Calculated properties

Within mBJ, Na$_2$Be$_4$(B$_2$O$_5$)(BO$_3$)$_2$ (P1) (r2SCAN-optimized structure) is found to have a computed band gap of 8.2 eV.
sodium chloride was studied in BLYP, where its computed band gap equals 4.9 eV. Experimentally, NaCl (Fm-3m) has a band gap of 8.77 eV (direct).
fluorite-type strontium chloride was studied in SCAN, where its computed band gap equals 5.9 eV. Measurements on it find a band gap of 7.5 eV (Cl K and L2).
Zn$_2$MoO$_4$(TeO$_3$) (P2$_1$) (r2SCAN-optimized structure) was studied in G0W0@r2SCAN, where its computed band gap equals 5.8 eV.
Within HSEsol, huntite-type gadolinium iron borate is found to have a computed band gap of 3.8 eV.
Within rVV10, NaCrSi$_2$O$_6$ (C2/c) is found to have a computed band gap of 2.2 eV.
Within G0W0@r2SCAN, KAg$_{11}$V$_4$O$_{16}$ (Pbca) (r2SCAN-optimized structure) is found to have a computed band gap of 2.1 eV.
Within HSE06 with spin-orbit coupling, KV2O4(IO3)3 (Ima2) (on the r2SCAN structure) is found to have a computed band gap of 2.8 eV.